First-principles data

r²SCAN predicts that the (001) surface of Al5Si18C20PN4 in Pm (remark: may be polar) has a surface energy of 3.44 J/m².

r²SCAN+rVV10 predicts that HgBe4Ta2Hf10Si8Te4 in Cmmm has an energy of formation of -0.74 eV per atom.

r²SCAN predicts that Al4PdAg4SrSi4O18 in I41/amd has a net moment of 0.00 μB per atom.

r²SCAN predicts that ThTeSe in Pnma (elements: metals) (remark: another defect is cheaper) has an energy of the cheapest swap of two unlike atoms of 8.37 eV.

HSE predicts that Ni7O8 in Cmmm has a calculated least direct gap of 2.47 eV, a density of 6.32 g/cm³ and an energy above competing phases of 33 meV/atom.

r²SCAN+rVV10 gives GaPtMgLi in P-3m1 a bulk modulus of 74 GPa.

r²SCAN gives MnFe3SiTe2Cl2 in P3m1 a volume of 22.0 Å³ per atom.

GGA-PBEsol predicts that Tl2Nb5Te2 in P4/nmm has a calculated band gap of 0.00 eV.

r²SCAN gives Ga9Co10Mn in I4/m an energy of formation of -0.19 eV per atom.

HSE gives PbZnB2O6 in P2/c a calculated band gap of 2.30 eV.

r²SCAN+D4 gives the (010) surface of Bi2Au5Sb4 in C2/c a work function of 4.60 eV.

r²SCAN+rVV10 gives Ni20Ta4Po3TeSe4 in Amm2 a volume of 16.0 Å³ per atom.

r²SCAN predicts that La2Zr2O7 in Fd-3m has a volume of 14.4 Å³ per atom. Experimentally, it has a volume of 14.26 Å³/atom (diffraction).

the study of doping limits (r²SCAN, against HSE06's band edges) gives RhTaO4 in I41md a p-type doping limit above the valence-band top of 0.70 eV, a n-type doping limit below the conduction-band bottom of 1.08 eV and a lower doping limit of 0.70 eV.

r²SCAN gives the (111) surface of IrCo3Si8 in Pm-3m (treated as non-magnetic) a work function of 5.12 eV.

r²SCAN gives MgTe6O13 in R-3 an energy of formation of -1.28 eV per atom. In experiments on it, the formation enthalpy is -2526 kJ/mol (at 298 K, by acid-solution calorimetry).

r²SCAN gives Ni5PdAl2 in P4/mmm a largest atomic moment of 0.40 μB, a magnetisation of 0.22 T, a size of the spin polarisation at Fermi level of 63 % and a lead of parallel spins over the best other order of 17 meV per magnetic atom.

r²SCAN predicts that MgSO4 in R-3c (treated as non-magnetic) has a calculated band gap of 6.30 eV.

r²SCAN+rVV10 predicts that LiMoO6As in Pna21 has an energy of formation of -1.85 eV per atom.

r²SCAN gives SnFeMo in F-43m a volume of 16.6 Å³ per atom.

r²SCAN gives Zr8ON8 in R3m a density of 6.92 g/cm³, an energy above competing phases of 71 meV/atom, a cohesive energy of 7.11 eV/atom and a states at Fermi level of 0.18 per eV per atom.

G0W0@r²SCAN gives Ti2SrBa2O7 in I4/mmm a calculated band gap by G0W0 of 3.74 eV.

HSE gives NdTlS2 in R-3m (remark: 4f levels left out) a calculated band gap of 2.16 eV.

r²SCAN+rVV10 gives RuMg2Cl6 in C2/m an energy of formation of -1.69 eV per atom.

r²SCAN+rVV10 predicts that Al2SiO5 in C2/c has a shear modulus of 158 GPa and a Young's modulus of 394 GPa. As measured, Al2SiO5 (sillimanite, Pnma) has a shear modulus of 91.5 GPa (298 K, Voigt-Reuss-Hill average) and a Young's modulus of 235.9 GPa.

r²SCAN predicts that ordered Hf2IrPdSnSb0.5As0.5 in R3m has a density of 11.80 g/cm³, an energy above competing phases of 23 meV/atom and a cohesive energy of 5.88 eV/atom.

r²SCAN predicts that Sn2MgO5 in Cmcm has a volume of 13.0 Å³ per atom.

r²SCAN gives the (100) surface of Ba4O(O2)3 in C2/m a surface energy of 0.46 J/m².

r²SCAN gives Mg5Cr7O16 in C2221 (remark: the magnetic order is undecided) a largest atomic moment of 2.41 μB, a magnetisation of 0.32 T and a lead of parallel spins over the best other order of -15.7 meV per magnetic atom.

r²SCAN+rVV10 predicts that the neutral Br vacancy in Ba4AsTe2Br in Cmmm (Br-rich regime) has a defect formation energy of 4.35 eV.

r²SCAN predicts that Hg3Rb2C22 in P2/m has a net moment of 0.00 μB per atom.

r²SCAN gives Zn17ScLa17GeSi18 in Pm a density of 5.65 g/cm³, an energy above competing phases of 21 meV/atom, a cohesive energy of 4.11 eV/atom and a states at Fermi level of 0.55 per eV per atom.